{"formula": "AlInO3 (10-10)", "sg": "P63/mmc", "case": "11.3-Å-thick slab", "xc": "hybrid DFT (HSE06)", "calculated E_gap [eV]": 2.8}
{"formula": "BiCdClO2", "sg": "P21/m", "case": "2D sheet, thickness 1 layer", "xc": "HSE06@PBE", "calculated E_gap [eV]": 4.3}
{"formula": "BiNbTe4", "sg": "Pmn21", "xc": "DFT-LDA", "calculated E_gap [eV]": 0.0}
{"formula": "RuNiAl2", "case": "(110) film, about 10 Å thick, with Cu for the outermost Al", "xc": "DFT (PBEsol)", "calculated E_gap [eV]": 0.0}
{"formula": "AuMg", "case": "thin film exposing the (110) face, approximately 9 Å thick", "xc": "PBE+D3(BJ)", "calculated E_gap [eV]": 0.0}
{"formula": "Cu3KS2 (100)", "sg": "C2/m", "case": "6.6-Å-thick slab", "xc": "DFT (PBEsol)", "calculated E_gap [eV]": 0.0, "experimental value": "bulk Cu3KS2 (C2/m): band gap 1.46 eV (powder, UV-vis absorption)"}
{"formula": "LaO3Y (11-20)", "sg": "P-3m1", "case": "7.5-Å-thick slab", "xc": "DFT-LDA", "calculated E_gap [eV]": 2.8}
{"formula": "AlAs3Ga2In3P3 (010)", "sg": "Cm", "case": "6.1-Å-thick slab", "xc": "HSE06@PBE", "calculated E_gap [eV]": 1.0}